formula & symmetry & case & method & remark & calculated energy band gap [eV] & experiment \\
\hline
trigonal PbCdSnTe$_{3}$ & P3m1, No. 156 & (0001) biaxial strain, ε = +3.6% & HSEsol & - & 0.37 & - \\
cubic Mn$_{3}$Si & Pm$\bar{3}$n, No. 223 & same cell size and shape as Mo$_{3}$Si & HISS & - & 0.00 & unstrained Mn3Si (Fm-3m): band gap = 0 eV (a metal, no gap) \\
MgV2O5 & Cmcm & -2.4% uniaxial strain along [001] & HSE & - & 3.53 & - \\
hexagonal NbC & P$\bar{6}$m2, No. 187 & +0.8% [0001] uniaxial strain & HSE & - & 0.00 & unstrained NbC (NaCl type, Fm-3m): band gap = 0 eV (a metal, no gap) \\
trigonal Nb$_{3}$W$_{2}$Mo$_{4}$ & P$\bar{3}$m1, No. 164 & - & HSE & - & 0.00 & - \\
cubic FeCoAl$_{4}$O$_{8}$ & F$\bar{4}$3m, No. 216 & same cell size and shape as CdCoAl$_{4}$O$_{8}$ & PBEsol+DMFT & - & 4.17 & - \\
Cs6RbKAu4P4 & Cm & - & GGA-PBEsol & - & 0.65 & - \\
hexagonal Mg$_{2}$Ga & P$\bar{6}$2m, No. 189 & - & r²SCAN & - & 0.00 & - \\
tetragonal BaLaC & P4/nmm, No. 129 & - & HSE & - & 0.00 & - \\
orthorhombic PbMn$_{2}$STe$_{2}$ & Imm2, No. 44 & - & GW (G0W0 from r²SCAN) & not the ground state & 1.24 & - \\
2H-WSe$_{2}$ & - & - & RS-DDH & - & 1.40 & band gap = 1.2 eV (2H) \\
rhombohedral NiGeO$_{3}$ & R$\bar{3}$, No. 148 & R$\bar{3}$ atomic arrangement with 62% mixed pairs & vdW-DF-C09 & not the ground state & 0.00 & - \\
Nd1 Pd2 Sn2 & I4/mmm, No. 139 & -1% uniaxial strain along [100] & HSEsol & - & 0.00 & - \\
trigonal Sr$_{2}$LaFe$_{3}$O$_{9}$ & P$\bar{3}$m1, No. 164 & - & vdW-DF-cx & - & 0.00 & - \\
BaMoPO6 & P312 & - & HSE & - & 2.29 & - \\
Cu2ZnSnS4 & I-4 & at 4 GPa & MS2 & - & 0.59 & - \\